Calculated properties

monoclinic K2P4O11 (space group C2), wavelength: 1064 | crystal optics for second-harmonic generation (r2SCAN's bands, shifted to HSE06's gap) | birefringence at 1064 nm: 0.037 | shortest phase-matched harmonic: 258 nm
tetragonal AgCuB2Se4 (space group I-4) | HSE06 | theoretical least direct gap: 2.65 eV
rhombohedral Rb2La3AsS4 (space group R-3m) | HSE06 | theoretical band gap: 1.7 eV
monoclinic CoRe2O8 (space group Cm) | r2SCAN+U | largest atomic moment: 2.55 μB | magnetisation: 0.00 T | lead of parallel spins over the best other order: -1 meV per magnetic atom [expt.: CoRe2O8 (P-3m1): saturation moment per atom = 0.1818 μB (powder, 2 K, VSM M-H curve to 9 T)]
zinc-blende GaAs (space group F-43m) | G₀W₀@r2SCAN | least direct gap by G0W0 from r2SCAN: 1.45 eV | excess of the least direct gap over the band gap by G0W0 from r2SCAN: 0.00 eV [expt.: band gap = 1.43 eV (sphalerite, at Γ)]
quaternary Heusler MnCoNiSn | r2SCAN | density: 8.79 g/cm³ | energy above competing phases: -25 meV/atom | cohesive energy: 4.18 eV/atom | states at Fermi level: 0.22 per eV per atom
monoclinic NaMn3O6 (space group P2_1/m) | r2SCAN+U | energy of formation: -1.9 eV per atom
monoclinic Na2NiCoO4 (space group P2/m) | r2SCAN | volume: 10 Å³ per atom
triclinic Cu3Ti3I14 (space group P1) | r2SCAN+rVV10 (remark: the magnetic order is undecided) | net moment: 0.1 μB per atom
Li2IrSn2 (space group I41/amd) | r2SCAN | energy of formation: -0.4 eV per atom
Fe(OH)2F (space group Cc) | r2SCAN | largest atomic moment: 3.91 μB | magnetisation: 0.00 T | lead of parallel spins over the best other order: -196 meV per magnetic atom
cubic CoSeS (space group P2_13) | r2SCAN | volume: 16 Å³ per atom
Gd3GaS6 (space group P21/c) | PBE | volume: 23 Å³ per atom
Hf2TiO6 (space group C2/c) | PBE | energy of formation: -3.3 eV per atom
CaO2 (space group P2/c) | r2SCAN | volume: 12 Å³ per atom
tetragonal Mn6FeAlSi2 (space group I4/m) | r2SCAN | gain of a non-collinear order over the lowest collinear one: 0.0 meV per magnetic atom | gain of a non-collinear order with the crystal held: 0.0 meV per magnetic atom | gain of a non-coplanar order over the lowest flat or collinear one: 0.0 meV per magnetic atom | gain of the lowest order found, collinear or not, over the try's own: 0.0 meV per magnetic atom | net moment per magnetic atom with spins free to turn: 0.60 μB | magnetisation with spins free to turn: 0.40 T